Computed values

At the PET-OMAD-S (machine-learned potential) level, hexagonal AlNb4TiC2 (space group P-6m2, hexagonal) shows an atomic volume of 15 A^3/atom.

At the PET-MAD-S 1.6 (machine-learned potential) level, InGaAl3Sb5 (space group Cm) shows an atomic volume of 30 A^3/atom.

At the r2SCAN meta-GGA level, monoclinic ordered Mo0.5W0.5O2 (space group Pc, monoclinic) shows an atomic volume of 11 A^3/atom.

According to DFT (PBE), tetragonal SnPbCs2Cl6 (space group P4/mmm, tetragonal) has an atomic volume of 37 A^3/atom.

According to DFT (PBEsol), monoclinic Zn3MgGe4O12 (space group C2, monoclinic) has an atomic volume of 11 A^3/atom.

Experimentally, Lu (P63/mmc) has a volume of 29.50 Å³/atom (diffraction). According to DFT (PBE), Lu (space group P63/mmc) has an atomic volume of 29 A^3/atom.

According to MACE-MPA-0 (machine-learned potential), Ti5Nb (space group Cm) has an atomic volume of 17 A^3/atom.

At the PET-MAD-S 1.6 (machine-learned potential) level, Ga2AlP2As (space group P3m1) shows an atomic volume of 21 A^3/atom.

Experiment gives GeBi2Te4 (R-3m) a volume of 29.61 Å³/atom (diffraction). At the rVV10 level, rhombohedral GeBi2Te4 (space group R3m, rhombohedral) shows an atomic volume of 34 A^3/atom.

At the MACE-MPA-0 (machine-learned potential) level, In2ScAlO6 (space group R3) shows an atomic volume of 12 A^3/atom.

According to MACE-MPA-0 (machine-learned potential), Zn3CdO4 (space group Pm-3m) has an atomic volume of 11 A^3/atom.

In experiments on GaN (P63mc), the volume is 11.52 Å³/atom (diffraction). According to DFT (PBEsol), cubic gallium(III) nitride has an atomic volume of 11 A^3/atom.

At the MACE-MPA-0 (machine-learned potential) level, cubic CoFe2O4 (cobalt ferrite) (space group Fd-3m, cubic) shows an atomic volume of 11 A^3/atom.

At the revTPSS level, cubic SnRbCsI6 (space group F-43m, cubic) shows an atomic volume of 46 A^3/atom.

At the r2SCAN meta-GGA level, monoclinic Sc2GeSiO7 (space group Cm, monoclinic) shows an atomic volume of 12 A^3/atom.

According to r2SCAN meta-GGA, GeSi2O6 (space group C222) has an atomic volume of 14 A^3/atom.

At the DFT (PBE) level, monoclinic ZrHfSrBaO6 (space group P2/m, monoclinic) shows an atomic volume of 15 A^3/atom.

At the MACE-MPA-0 (machine-learned potential) level, orthorhombic PbBaS2O8 (space group Pmc21, orthorhombic) shows an atomic volume of 15 A^3/atom.

Experiment gives TiSi2 (Fddd) a volume of 14.14 Å³/atom (diffraction). According to DFT (PBEsol), C49 titanium disilicide (space group Cmcm, orthorhombic) has an atomic volume of 14 A^3/atom.

At the DFT (PBEsol) level, BaSrNF (space group R3m) shows an atomic volume of 20 A^3/atom.

At the DFT-LDA level, monoclinic SnTiSe4 (space group P2/m, monoclinic) shows an atomic volume of 23 A^3/atom.

At the DFT (PBEsol) level, CdHgS2 (space group R3m) shows an atomic volume of 25 A^3/atom.

According to SevenNet-0 (machine-learned potential), monoclinic Zr4Hf2C3N3 (space group C2/m, monoclinic) has an atomic volume of 13 A^3/atom.

According to MACE-MPA-0 (machine-learned potential), rhombohedral Sn2RbKO3 (space group R-3m, rhombohedral) has an atomic volume of 25 A^3/atom.

In the lab, Ag2CO3 (P21/m) shows a volume of 12.57 Å³/atom (diffraction). According to PBEsol+D3, hexagonal Ag2CO3 (silver(I) carbonate) (space group P63/mmc, hexagonal) has an atomic volume of 13 A^3/atom.

According to RPBE, Cd2MgZn3O6 (space group Cm) has an atomic volume of 14 A^3/atom.

At the MACE-MPA-0 (machine-learned potential) level, orthorhombic Ti2As2O (space group Cmcm, orthorhombic) shows an atomic volume of 24 A^3/atom.

According to DFT (PBEsol), rhombohedral AlGaO3 (space group R32, rhombohedral) has an atomic volume of 9 A^3/atom.

At the DFT (PBE) level, hexagonal GST124 shows an atomic volume of 30 A^3/atom.

At the DFT (PBEsol) level, In2Al3P4As (space group Imm2) shows an atomic volume of 23 A^3/atom.

Experimentally, CaCl2 (Pnnm) has a volume of 28.09 Å³/atom (diffraction). At the WC level, cubic CaCl2 (calcium chloride) (space group Fm-3m, cubic) shows an atomic volume of 24 A^3/atom.

According to r2SCAN meta-GGA, tetragonal ordered Al0.5Ga0.5P (space group P-4m2, tetragonal) has an atomic volume of 21 A^3/atom.